Simulation summary

r2SCAN meta-GGA predicts that NaIrS2 (R-3m, rhombohedral) has a formation energy of -0.6 eV/atom. DFT (PBEsol) predicts that ScIr3C (Pm-3m, cubic) has a formation energy of -0.2 eV/atom. DFT (PBEsol) predicts that Zr2CN (Pmma, orthorhombic) has a formation energy of -1.3 eV/atom. r2SCAN meta-GGA gives Ni3O4 (Cmmm, orthorhombic) (remark: not the ground state; doubtful) a formation energy of -0.8 eV/atom. In experiments on Sc2O3 (Ia-3), the formation enthalpy is -1908 kJ/mol (298 K, Kubaschewski thermochemical tables). DFT (PBEsol) predicts that Gd2S3-type Sc2O3 (Pnma) has a formation energy of -3.5 eV/atom. r2SCAN meta-GGA predicts that MoNb2TaC4 (Pmmm, orthorhombic) has a formation energy of -0.5 eV/atom. RPA@r²SCAN gives MgLa2SiO6 (R-3) a formation energy of -3.4 eV/atom. DFT-LDA gives ZrTa2Rh9 (P-3m1) (remark: doubtful: it includes the strain energy of another functional's geometry) a formation energy of -0.6 eV/atom. r2SCAN meta-GGA gives Al2AsSb (P-4m2, tetragonal) a formation energy of -0.4 eV/atom. PET-MAD-S 1.6+D3(BJ) (machine-learned potential) predicts that CsGeSb (P3m1, trigonal) has a formation energy of -0.4 eV/atom. N12 predicts that Hf2Zr4TiVN4 (Imm2, orthorhombic) has a formation energy of -1.2 eV/atom. DFT (PBEsol) gives Sc2SiTe (R-3m, rhombohedral) a formation energy of -1.0 eV/atom. r2SCAN meta-GGA gives La2Zn3Ge (Pmm2, orthorhombic) a formation energy of -0.6 eV/atom. r2SCAN meta-GGA predicts that VFeP (P63/mmc) has a formation energy of -0.3 eV/atom. HSE06 hybrid DFT gives CsGeO6I (P312, trigonal) a formation energy of -1.0 eV/atom. optB88-vdW predicts that FrPdH (Cmcm) has a formation energy of -0.3 eV/atom. HSE06 hybrid DFT predicts that Ta6MoW3 (Amm2, orthorhombic) has a formation energy of -0.1 eV/atom. MS-B86bl gives CaAl3 (Fm-3m) a formation energy of 0.1 eV/atom. DFT-LDA gives AlPbTe3 (P-31m, trigonal) a formation energy of -0.1 eV/atom. optB88-vdW gives Ta2TiW3 (Cmmm, orthorhombic) (remark: doubtful: it includes the strain energy of another functional's geometry) a formation energy of 0.0 eV/atom. rev-vdW-DF2 gives NaAg3ZrS4 (P-43m, cubic) a formation energy of -0.8 eV/atom. DFT (PBEsol) predicts that MnSi4 (Im-3m, cubic) has a formation energy of 0.0 eV/atom. When Li3PO4 (phase not stated) is measured, the formation enthalpy is -2095.8 kJ/mol, or -2.7152 eV/atom (298.15 K). r2SCAN meta-GGA gives lithium orthophosphate (I-42m, tetragonal) a formation energy of -2.6 eV/atom. r2SCAN meta-GGA gives Ca2ScC3 (Immm) a formation energy of 0.1 eV/atom. BEEF-vdW predicts that CdAl4P4Te (R3m) has a formation energy of -0.5 eV/atom. MACE-MPA-0+D3(BJ) (machine-learned potential) gives GdAgTe2 (P-421m, tetragonal) a formation energy of -0.9 eV/atom. rMS-RPBEl predicts that Zr2Bi (I4/mmm, tetragonal) has a formation energy of -0.4 eV/atom. r2SCAN meta-GGA gives AgPbInS3 (Cm, monoclinic) a formation energy of -0.5 eV/atom. r²SCAN+SOC gives W2P3 (P-6m2, hexagonal) a formation energy of -0.4 eV/atom. r²SCAN+SOC gives CuAgGeSeTe2 (P21, monoclinic) (remark: doubtful: it includes the strain energy of another functional's geometry) a formation energy of -0.1 eV/atom. vdW-DF2 predicts that NbCdI4 (C2/m, monoclinic) has a formation energy of -0.6 eV/atom. rev-vdW-DF2 gives Ga5N2Sb3 (Imm2, orthorhombic) (remark: doubtful: it includes the strain energy of another functional's geometry) a formation energy of -0.1 eV/atom.